Calculations on PtSr4O6 (R-3c) with DFT-r2SCAN yield an average volume per atom of 14.8 Å3/atom. When PtSr4O6 (R-3c) is measured, the volume is 14.81 Å³/atom (diffraction).

With r²SCAN, from the Fermi surface, we obtain for Ba3Sr2Ge3 (Fmm2) an average plasma frequency of 0.79 eV.

With DFT-PBEsol, we obtain for Heusler Rh2MnGe (Fm-3m) a mean spin polarisation of the phonon-limited current of 47 %, a largest phonon-limited transport spin polarisation along any direction of 47 %, a magnitude of the mean spin polarization P of the phonon-limited conductivity of 47 % and a phonon-limited electrical resistivity at 300 K in the lowest-resistivity direction of 23.58 μΩ cm.

Calculations on LiPH2 (Imm2) with r²SCAN+rVV10 yield a density of 1.14 g/cc, a formation energy ΔE_cp relative to the most competing phases of 113 meV per atom and an atomisation energy per atom of 2.65 eV per atom.

With DFT-r2SCAN, we obtain for Ba2SiH6 (P3m1) a net magnetic moment μ of 0.00 μ_B/atom.

With DFT-r2SCAN, we obtain for Ag3AsO4 (P-43n) a net magnetic moment μ of 0.00 μ_B/atom.

With r²SCAN+rVV10, we obtain for ScHgRbSe3 (Cmcm) (gap: own, wavelength: 2000, thickness: 500) an optical anisotropy Δn (2000 nm) of 0.414.

With DFT-r2SCAN, we obtain for CaGeO3 (Imma) an electron effective mass m* of 0.43 m0.